{"compound": "Sr2Ti2As2OF2", "space_group": "I4/mmm", "system": "Mn substitutional on Ti (Mn_Ti), 12.5% Mn doping", "method": "DFT-HSE06", "M_tot per cell [μ_B]": 2.614, "maximum local spin moment [μ_B]": 4.179}
{"compound": "CuInGa4Se8", "space_group": "P-42m", "system": "As substitutional on Se (As_Se) (next to 1 Cu and 2 Ga), 1 in every 16 substituted", "method": "DFT-HSE06", "calculated largest eigenvalue gap in the neighborhood of the Fermi level [eV]": 0.603, "calculated electronic gap between occupied and empty levels [eV]": 0.000}
{"compound": "SrCuMnTe3", "space_group": "P21/m", "system": "(010) surface, t_film = 4.1 Å", "method": "DFT-r2SCAN", "electron affinity (EA) [eV]": 4.94}
{"compound": "CaNi2O5", "space_group": "Pmmn", "system": "(100) surface, t_film = 5.4 Å", "method": "PET-OMat-S (machine-learned potential)", "E_surf [J/m^2]": 0.75}
{"compound": "CdZn3Te4", "space_group": "P1", "system": "neutral Cd-on-Zn antisite defect (Cd_Zn) (site 2 of 3), 32-atom cell, chemical potentials of the pure elements", "method": "SCAN+rVV10", "remark": "doubtful: it includes the strain energy of another functional's geometry", "defect formation enthalpy ΔH_f [eV]": -0.07}
{"compound": "In2GaP2As", "space_group": "Cm", "system": "(010) surface, t_film = 8.2 Å", "method": "DFT-r2SCAN", "electron affinity (EA) [eV]": 3.82}
{"compound": "CaGeO3 wollastonite", "space_group": "P-1", "system": "S substitutional on O (S_O) (site 8 of 9), 1 in every 18 substituted", "method": "DFT-r2SCAN", "substitution energy [eV]": 3.11}
{"compound": "KH3Cu2Se2O10", "space_group": "C2/m", "system": "neutral H-site vacancy (V_H) (2-fold site), 36-atom cell, chemical potentials of the pure elements", "method": "SevenNet-l3i5 (machine-learned potential)", "defect formation enthalpy ΔH_f [eV]": 1.87}
{"compound": "Zr7SnNb2C4N6", "space_group": "Cm", "system": "middle dopant pair", "method": "SG4", "remark": "doubtful: it includes the strain energy of another functional's geometry", "defect pairing energy (negative when pairing is favourable) [eV]": -0.135}
{"compound": "ZrTiSiGe", "space_group": "Pm", "system": "(010) surface, t_film = 9.2 Å", "method": "DFT-PBEsol", "average DOS within approximately ±0.2 eV of the Fermi level [states/eV per atom]": 0.421}
{"compound": "SrAl4O7", "space_group": "C2/c", "method": "DD-r²SCANH", "calculated largest eigenvalue gap in the neighborhood of the Fermi level [eV]": 7.738, "calculated electronic gap between occupied and empty levels [eV]": 7.738, "lab value": "SrAl4O7 (C2/c): optical gap = 5.11 eV (powder, doped with 15% Dy3+, combustion synthesis, UV absorption)"}
{"compound": "VPt4Pd2", "space_group": "C2/m", "system": "(100) surface, 8.6 Å film", "method": "DFT-r2SCAN", "E_surf [J/m^2]": 2.12}
{"compound": "NiS2", "space_group": "P21/c", "system": "two-dimensional structure, 1-layer-thick film", "method": "DFT-HSE06", "calculated bandgap [eV]": 2.51, "lab value": "bulk NiS2 (cubic pyrite, Pa-3): band gap = 0.3 eV (300 K, optical studies)"}
{"compound": "BaCaZnTe3", "space_group": "Cmcm", "system": "neutral Ba-site vacancy (V_Ba), 36 atoms/cell", "method": "DFT (LDA)", "calculated largest eigenvalue gap in the neighborhood of the Fermi level [eV]": 1.636, "calculated electronic gap between occupied and empty levels [eV]": 0.000}
{"compound": "Fe3CoPt4", "space_group": "P4/mmm", "system": "(110) surface, t_film = 7.6 Å", "method": "DFT-r2SCAN", "average DOS within approximately ±0.2 eV of the Fermi level [states/eV per atom]": 0.832, "spin polarization ratio near the Fermi energy [%]": -59.27, "maximum local spin moment [μ_B]": 3.465}
{"compound": "Nb6O", "space_group": "C2/m", "system": "neutral O-site vacancy (V_O), 28 atoms/cell", "method": "DFT-r2SCAN", "average outward displacement of the defect's nearest neighbors [Å]": -0.070, "maximum displacement of a host atom from its unrelaxed position [Å]": 0.329}
{"compound": "VCo6Ge", "space_group": "P4/mmm", "system": "neutral vanadium-site vacancy (v_V), 32 atoms/cell", "method": "PBEsol+DMFT", "largest lasting magnetic moment of any d shell in the paramagnetic regime [μ_B]": 0.776, "largest equal-time local magnetic moment of any d shell [μ_B]": 1.897}
{"compound": "Hf4ZrTi3O4", "space_group": "Cm", "method": "MACE-MPA-0 (machine-learned potential)", "bulk modulus K [GPa]": 175}
{"compound": "Ag2SnSiTe4", "space_group": "Fmm2", "system": "neutral Sn interstitial (Sn_i), 32-atom cell, chemical potentials of the pure elements", "method": "DFT (LDA)", "remark": "doubtful: it includes the strain energy of another functional's geometry", "defect formation enthalpy ΔH_f [eV]": 0.71}
{"compound": "MgSnP", "space_group": "R-3m", "method": "rVV10", "remark": "doubtful: it includes the strain energy of another functional's geometry", "enthalpy of formation [eV/atom]": -0.31}
{"compound": "Co2Zn2Ga", "space_group": "P4/mbm", "method": "DFT-PBEsol", "bulk modulus K [GPa]": 149}
{"compound": "Zn2Mo3O8", "space_group": "P63mc", "system": "Cr substituting for Zn (4-fold site), 1 in 4", "method": "r²SCAN+rVV10", "remark": "doubtful: this method may have relaxed the cell to another structure than the given one", "M_tot per cell [μ_B]": 4, "maximum local spin moment [μ_B]": 2.515}
{"compound": "CaAs2", "space_group": "P21/m", "method": "r²SCAN+rVV10", "calculated bandgap [eV]": 0.00}
{"compound": "ZrTe3", "space_group": "P21/m", "system": "two-dimensional structure, 2 layers thick", "method": "r²SCAN+SOC", "remark": "doubtful", "WF [eV]": 4.86}